| compound | space group | case | functional | result | observed |
|---|---|---|---|---|---|
| Sc3S4 | Cmmm | - | LDA | average DOS within approximately ±0.2 eV of the Fermi level 0.241 states/eV per atom; Voigt–Reuss–Hill shear modulus 60.11 GPa; VRH Young's modulus 147.0 GPa; Poisson's ratio (Hill) 0.223; longitudinal acoustic velocity (polycrystalline average) 7.074 km s⁻¹; S-wave velocity of the polycrystalline material 4.225 km s⁻¹ | - |
| Pb2SeTe | Imma | - | GW (G0W0@r²SCAN) | theoretical electronic band gap 0.6 eV | PbSe0.5Te0.5 (alloy, Fm-3m): band gap 0.3 eV (300 K, optical gap) |
| C5H10CdN4O4S2 | P212121 | under an applied pressure of 4 GPa | PBEsol+D3(BJ) | volume per atom 9 Å³/atom | - |
| AgNi4Se8 | F-43m | +2.4% strain along the [111] axis, no transverse cell relaxation | LDA | average DOS within approximately ±0.4 eV of the Fermi level 0.633 states/eV per atom | - |